{"compound": "Ga8Se7S", "space_group": "P3m1, trigonal", "system": "neutral selenium vacancy defect (Vac_Se) (site 7 of 7), simulation box of 48 atoms", "method": "PBE0@PBE", "calculated max. energy gap near E_F [eV]": 1.535, "calculated energy separation between the highest filled and lowest empty states [eV]": 1.535}
{"compound": "Al2O3", "space_group": "R-3, rhombohedral", "method": "HSE06@PBE", "calculated max. energy gap near E_F [eV]": 8.006, "calculated energy separation between the highest filled and lowest empty states [eV]": 8.006, "measured": "Al2O3 (α, R-3c): band gap 8.8 eV (300 K)"}
{"compound": "ferroelectric LiNbO3", "space_group": "R3c", "system": "neutral Li vacancy, 40-atom cell", "method": "mBJ", "calculated max. energy gap near E_F [eV]": 3.618, "calculated energy separation between the highest filled and lowest empty states [eV]": 0.000, "measured": "undoped LiNbO3 (R3c): optical gap 3.8 eV (single crystal, approximate, absorption edge at 330 nm)"}
{"compound": "cristobalite-type BPO4", "space_group": "I-4, tetragonal", "system": "neutral phosphorus vacancy defect (Vac_P), simulation box of 30 atoms", "method": "SCAN", "calculated max. energy gap near E_F [eV]": 4.937, "calculated energy separation between the highest filled and lowest empty states [eV]": 0.000}
{"compound": "ScAl5N6", "space_group": "R3", "system": "O substituting for N (site 4 of 4), 1 in 12", "method": "HSE03", "remark": "doubtful: the moment doesn't fit the electron count, so bands are partly filled on this k-mesh", "calculated max. energy gap near E_F [eV]": 3.673, "calculated energy separation between the highest filled and lowest empty states [eV]": 0.000, "total spin moment per cell [μ_B]": 0.750, "largest local magnetic moment (spin contribution) [μ_B]": 0.119}
{"compound": "Mg2TiSiO6", "space_group": "R3", "system": "neutral Mg-on-Ti antisite, 40-atom cell", "method": "r²SCAN", "calculated max. energy gap near E_F [eV]": 3.623, "calculated energy separation between the highest filled and lowest empty states [eV]": 0.000}
{"compound": "TiSi2O6", "space_group": "C2, monoclinic", "system": "silver atom occupying a titanium lattice site (Ag_Ti), 1 in every 4 substituted", "method": "HSE06+D3(BJ)-ATM", "calculated max. energy gap near E_F [eV]": 3.028, "calculated energy separation between the highest filled and lowest empty states [eV]": 0.799, "total spin moment per cell [μ_B]": 1, "largest local magnetic moment (spin contribution) [μ_B]": 0.288}
{"compound": "SnSiC2", "space_group": "P6_3mc, hexagonal", "method": "rSCAN", "calculated max. energy gap near E_F [eV]": 1.909, "calculated energy separation between the highest filled and lowest empty states [eV]": 1.909}
{"compound": "TaNbV2O10", "space_group": "Pm, monoclinic", "method": "HSEsol", "calculated max. energy gap near E_F [eV]": 3.126, "calculated energy separation between the highest filled and lowest empty states [eV]": 3.126}
{"compound": "rutile TiO2", "space_group": "P42/mnm", "method": "HSE06", "calculated max. energy gap near E_F [eV]": 3.374, "calculated energy separation between the highest filled and lowest empty states [eV]": 3.374, "measured": "band gap 3.0 eV (rutile)"}
{"compound": "SiO2", "space_group": "Pna2_1, orthorhombic", "system": "neutral hydrogen interstitial (H_i), simulation box of 24 atoms", "method": "HSE06@PBE", "calculated max. energy gap near E_F [eV]": 5.380, "calculated energy separation between the highest filled and lowest empty states [eV]": 5.380, "total spin moment per cell [μ_B]": 1, "largest local magnetic moment (spin contribution) [μ_B]": 0.263, "measured": "undoped SiO2 (quartz, P3121): band gap 9.0 eV (approximate)"}
{"compound": "Ba2ZrSnO6", "space_group": "Fm-3m, cubic", "system": "nitrogen atom occupying an oxygen lattice site (N_O), 1 in every 24 substituted", "method": "RPBE", "calculated max. energy gap near E_F [eV]": 2.845, "calculated energy separation between the highest filled and lowest empty states [eV]": 0.000, "measured": "undoped BaZr0.5Sn0.5O3 (alloy, Pm-3m): band gap 4.2 eV (UV-vis diffuse reflectance at room temperature)"}
{"compound": "Al3P2As", "space_group": "C222, orthorhombic", "system": "gallium atom occupying an aluminum lattice site (Ga_Al) (next to 1 As and 3 P), 1 in every 12 substituted", "method": "HSE06@PBE", "calculated max. energy gap near E_F [eV]": 2.025, "calculated energy separation between the highest filled and lowest empty states [eV]": 2.025}
{"compound": "cadmoselite (CdSe)", "system": "neutral selenium vacancy defect (Vac_Se), simulation box of 36 atoms", "method": "mBJ", "calculated max. energy gap near E_F [eV]": 2.217, "calculated energy separation between the highest filled and lowest empty states [eV]": 2.217, "measured": "undoped CdSe (P63mc): band gap 1.7 eV (bulk)"}
{"compound": "ZnSiO3", "space_group": "R32, rhombohedral", "system": "gallium atom occupying a silicon lattice site (Ga_Si), 1 in every 8 substituted", "method": "mBJ", "calculated max. energy gap near E_F [eV]": 4.807, "calculated energy separation between the highest filled and lowest empty states [eV]": 0.000}
{"compound": "In2Al3As5", "space_group": "Cm, monoclinic", "system": "sulfur atom occupying an arsenic lattice site (S_As) (site 2 of 3), 1 in every 15 substituted", "method": "PW91", "calculated max. energy gap near E_F [eV]": 0.740, "calculated energy separation between the highest filled and lowest empty states [eV]": 0.000}
{"compound": "Cu2InAlO4", "space_group": "C2/m, monoclinic", "system": "ε_biaxial = -0.5%, strain plane (001) in the ordered-cell basis", "method": "HSE06", "calculated max. energy gap near E_F [eV]": 2.386, "calculated energy separation between the highest filled and lowest empty states [eV]": 2.386}
{"compound": "Al2TaVO8", "space_group": "Cm", "method": "HSE06+D3(BJ)-ATM", "calculated max. energy gap near E_F [eV]": 3.726, "calculated energy separation between the highest filled and lowest empty states [eV]": 3.726}
{"compound": "Li4Zn4As3P", "space_group": "P-43m, cubic", "method": "HSE06@PBE", "calculated max. energy gap near E_F [eV]": 1.627, "calculated energy separation between the highest filled and lowest empty states [eV]": 1.627}
{"compound": "In3P2As", "space_group": "P3m1", "method": "r²SCANh", "calculated max. energy gap near E_F [eV]": 1.186, "calculated energy separation between the highest filled and lowest empty states [eV]": 1.186}
{"compound": "W2S3Se", "space_group": "P3m1, trigonal", "method": "HSE06", "calculated max. energy gap near E_F [eV]": 1.421, "calculated energy separation between the highest filled and lowest empty states [eV]": 1.421}
{"compound": "AlB3N4", "space_group": "Pm, monoclinic", "method": "LDA", "calculated max. energy gap near E_F [eV]": 2.601, "calculated energy separation between the highest filled and lowest empty states [eV]": 2.601}
{"compound": "WMoS3Se", "space_group": "Cm, monoclinic", "system": "neutral molybdenum vacancy defect (Vac_Mo), simulation box of 36 atoms", "method": "PBE", "calculated max. energy gap near E_F [eV]": 0.654, "calculated energy separation between the highest filled and lowest empty states [eV]": 0.000}
{"compound": "H4NF", "space_group": "P63mc", "system": "neutral H vacancy (site 2 of 2), 36-atom cell", "method": "PBE", "remark": "doubtful: the cell isn't fully relaxed", "calculated max. energy gap near E_F [eV]": 4.243, "calculated energy separation between the highest filled and lowest empty states [eV]": 1.498}
{"compound": "CdMgTe2", "space_group": "P3m1, trigonal", "system": "+1.6% biaxial strain in the (0001) plane", "method": "HSE06+D3(BJ)", "calculated max. energy gap near E_F [eV]": 2.145, "calculated energy separation between the highest filled and lowest empty states [eV]": 2.145}
{"compound": "MgCd3HgTe5", "space_group": "Imm2, orthorhombic", "system": "neutral tellurium vacancy defect (Vac_Te) (site 3 of 5), simulation box of 30 atoms", "method": "HSEsol", "calculated max. energy gap near E_F [eV]": 1.345, "calculated energy separation between the highest filled and lowest empty states [eV]": 1.345}
{"compound": "GaAlB4N6", "space_group": "P3m1, trigonal", "system": "silicon atom occupying a boron lattice site (Si_B) (site 3 of 4), with 25% silicon", "method": "AM05", "calculated max. energy gap near E_F [eV]": 2.088, "calculated energy separation between the highest filled and lowest empty states [eV]": 0.000}
{"compound": "As2Se3", "system": "neutral As vacancy in a sheet, 30-atom cell", "method": "HSEsol", "remark": "doubtful", "calculated max. energy gap near E_F [eV]": 1.140}
{"compound": "β-Si3N4", "system": "neutral silicon vacancy defect (Vac_Si), simulation box of 28 atoms", "method": "HSE06", "calculated max. energy gap near E_F [eV]": 4.233, "calculated energy separation between the highest filled and lowest empty states [eV]": 0.000, "total spin moment per cell [μ_B]": 2.001, "largest local magnetic moment (spin contribution) [μ_B]": 0.777, "measured": "undoped Si3N4 (amorphous): band gap 5.0 eV (stoichiometric)"}
{"compound": "MgO", "space_group": "F-43m, cubic", "system": "neutral native oxygen interstitial (O_i), simulation box of 32 atoms", "method": "PBE+D3(BJ)", "calculated max. energy gap near E_F [eV]": 3.230, "calculated energy separation between the highest filled and lowest empty states [eV]": 3.230, "measured": "undoped MgO (Fm-3m): band gap 7.7 eV (direct, optical)"}
{"compound": "CdZnS2", "space_group": "P-4m2, tetragonal", "system": "neutral oxygen interstitial (O_i), simulation box of 32 atoms", "method": "mBJ", "calculated max. energy gap near E_F [eV]": 2.912, "calculated energy separation between the highest filled and lowest empty states [eV]": 2.912}
{"compound": "InAlO3", "space_group": "R3c, rhombohedral", "system": "silicon atom occupying an aluminum lattice site (Si_Al), 1 in every 8 substituted", "method": "mBJ", "calculated max. energy gap near E_F [eV]": 3.929, "calculated energy separation between the highest filled and lowest empty states [eV]": 0.000}